r²SCAN predicts that rhombohedral CdPbTl4O8 (#160) has a ħω_p of 0.35 eV, an rms band velocity at the Fermi level of 1.69 ×10⁵ m/s, a product of resistivity and mean free path of 728 ×10⁻¹⁶ Ω m², a minimum plasma frequency of 0.32 eV, a Drude plasma energy (maximum over directions) of 0.37 eV and a ρ × λ (best axis) of 666 ×10⁻¹⁶ Ω m².

r²SCAN+rVV10 predicts that trigonal PuLiCsCl6 (#163) has an absolute local spin moment on Pu including SOC of 3.67 Bohr magnetons and a net spin magnetic moment including spin–orbit interaction of 3.86 μB per formula unit.

r²SCAN predicts that monoclinic Zn5Pd2Ti4 (#10) (remark: metallic, and in good metals electrons carry most of the heat) has a bulk-to-shear modulus ratio of 3.15, a speed of sound (longitudinal) of 4.88 km/s, a transverse elastic wave velocity vt of 2.31 km/s, an average speed of sound of 2.60 km/s, a Debye temperature TD of 310 K and a minimum lattice thermal conductivity κ_min of 0.85 W m⁻¹ K⁻¹.

r²SCAN gives rhombohedral GaPd6Ba2P (#166) an elastic constant C11 of 137 GPa, an elastic constant C12 of 70.8 GPa, an elastic constant C13 of 75.9 GPa, an elastic constant C33 of 115 GPa, an elastic constant C44 of 22.9 GPa and an elastic constant C14 of -9.1 GPa.

r²SCAN predicts that orthorhombic InZn2Ir2RhY3 (#38) has a ratio of absorption cross-section to particle volume for a small sphere suspended in water at wavelengths of 400 to 700 nm of 15 μm²/μm³ and a ratio of absorption cross-section to particle volume for a small sphere suspended in water at wavelengths of 700 to 1350 nm of 4.6 μm²/μm³.

r²SCAN+rVV10 gives monoclinic BeTl2Br4 (#11) an energy separation between the two highest valence bands of 0.03 eV.

r²SCAN+U shifted to the HSE06 gap gives tetragonal Cr2YLaO8 (#119) a refractive index for 589 nm light polarised normal to the c axis of 2.35 and a refractive index nc at 589 nm of 2.42.

r²SCAN gives triclinic Ga4Au4Ag3 (#2) a DOS(EF) (with SOC) of 0.29 per eV per atom.

r²SCAN predicts that tetragonal Ni4Y2Ge3Sb (#115) has a spectral reflectance R(λ) at 450 nm of 41 %, a spectral reflectance R(λ) at 550 nm of 44 %, a spectral reflectance R(λ) at 633 nm of 44 % and a spectral reflectance R(λ) at 650 nm of 46 %.

r²SCAN+U gives Ca2Fe3O8 (P-1) an electron band mass of 3.10 m₀.

r²SCAN predicts that monoclinic Pd2Ni2Zr2HfAs4 (#6) has a Hf 5d PDOS at EF (states/eV/Hf atom) of 0.15, a Zr 4d PDOS at EF (states/eV/Zr atom) of 0.21, a Ni 3d PDOS at EF (states/eV/Ni atom) of 0.16, a Pd 4d PDOS at EF (states/eV/Pd atom) of 0.063, an As 4s PDOS at EF (states/eV/As atom) of 0.004 and an As 4p PDOS at EF (states/eV/As atom) of 0.068.

r²SCAN+rVV10 gives antimony-121 Mössbauer spectra of cubic LiCs2SbBr6 (#225) a Sb isomer shift δ (vs. InSb) of -9.84 mm/s and a Sb Mössbauer quadrupole coupling constant e²qQ of 0.00 mm/s.

r²SCAN gives orthorhombic Ni6Co2Cr (#69) a magnetization M of 0.43 μ_B/atom.

r²SCAN+rVV10 predicts that triclinic C12H14BrCuN2 (#2) has a G of 4.9 GPa, a Young modulus of 13.2 GPa, a Poisson ratio (ν) of 0.34, a theoretical density of 1.87 g/cm^3, a B of 11.5 GPa and a Ranganathan–Ostoja-Starzewski anisotropy index of 5.6.

r²SCAN gives SrC8 (P6/mmm) a Sr 4d PDOS at EF (states/eV/Sr atom) of 0.39 and a C 2p PDOS at EF (states/eV/C atom) of 0.16.

r²SCAN gives monoclinic Pd3MgSb2 (#12) a DOS(EF) (with SOC) of 0.37 per eV per atom.

r²SCAN predicts that tetragonal CrNb2Ti8Sb5 (#97) has a Sb 5s orbital occupancy per atom of 1.5, a DOS-weighted average of E − EF over occupied Sb 5s states of -10.51 eV, a Sb 5p orbital occupancy per atom of 3.7 and a DOS-weighted average of E − EF over occupied Sb 5p states of -3.96 eV.

r²SCAN+rVV10 predicts that 4H-plumbous iodide (#186) has a mean atomic volume of 42.4 Å³/atom. Measurements on PbI2 (P63mc) find a volume of 41.84 Å³/atom (diffraction).

r²SCAN gives tetragonal AuGeAs2 (#122) an imaginary part of the interband dielectric function at 0.5 eV of 42, an imaginary part of the interband dielectric function at 0.75 eV of 14, an imaginary part of the interband dielectric function at 1 eV of 17, an imaginary part of the interband dielectric function at 1.25 eV of 14, an imaginary part of the interband dielectric function at 1.5 eV of 15 and an imaginary part of the interband dielectric function at 2 eV of 9.8.

r²SCAN gives rhombohedral FeCrY2 (#160) an average atomic basin volume of yttrium from Bader analysis of 25.2 Å^3, an average atomic basin volume of chromium from Bader analysis of 22.1 Å^3 and an average atomic basin volume of iron from Bader analysis of 24.7 Å^3.

r²SCAN gives orthorhombic CoCrMo (#74) a Mo 4d PDOS at EF (states/eV/Mo atom) of 0.71, a Cr 3d PDOS at EF (states/eV/Cr atom) of 0.56 and a Co 3d PDOS at EF (states/eV/Co atom) of 0.55.

r²SCAN+rVV10 gives orthorhombic MgSrBaTe3 (#62) an elastic constant C11 of 39.5 GPa, an elastic constant C12 of 25.5 GPa, an elastic constant C13 of 25.5 GPa, an elastic constant C22 of 62.8 GPa, an elastic constant C23 of 22.7 GPa and an elastic constant C33 of 55.0 GPa.

r²SCAN gives tetragonal thallium metaperiodate (#88) an elastic constant C11 of 36.3 GPa, an elastic constant C12 of 25.8 GPa, an elastic constant C13 of 20.1 GPa, an elastic constant C33 of 36.2 GPa, an elastic constant C44 of 10.7 GPa and an elastic constant C66 of 13.8 GPa.

r²SCAN+rVV10 gives orthorhombic MgLa3N (#47) a ρλ product along the least favorable axis of 19.3 ×10⁻¹⁶ Ω m².

r²SCAN predicts that NbFeNi2 (I4/mmm) has an average net Bader charge per Nb atom of 1.11 e, an average net Bader charge per Fe atom of -0.01 e and an average net Bader charge per Ni atom of -0.55 e.

r²SCAN predicts that monoclinic Zn2AgCa8 (#12) has an average net Bader charge per Ca atom of 1.13 e, an average net Bader charge per Ag atom of -3.01 e and an average net Bader charge per Zn atom of -3.01 e.

r²SCAN predicts that monoclinic In5Ru2La4 (#10) has an average atomic basin volume of lanthanum from Bader analysis of 23.7 Å^3, an average atomic basin volume of ruthenium from Bader analysis of 23.7 Å^3 and an average atomic basin volume of indium from Bader analysis of 31.6 Å^3.

r²SCAN gives Mg5Pt2AgIn2 (P4/mbm) an average net Bader charge per Mg atom of 1.50 e, an average net Bader charge per Pt atom of -2.59 e, an average net Bader charge per Ag atom of -1.83 e and an average net Bader charge per In atom of -0.26 e.

r²SCAN gives tetragonal Mn3Nb2Sc (#123) a mean atomic volume of 17.2 Å³/atom.

HSE06 predicts that monoclinic Ti2Ca3Si4O14 (#15) has a calculated energy band gap of 2.57 eV.

r²SCAN predicts that rhombohedral Zn9YCa2 (#166) has a lightness in the CIE L*a*b* color space of 87, a color coordinate a* of -2, a b* value of 17 and a metric chroma C*ab of 17.

r²SCAN predicts that monoclinic Mo3W2V2 (#12) has a D(EF) of 0.48 per eV per atom.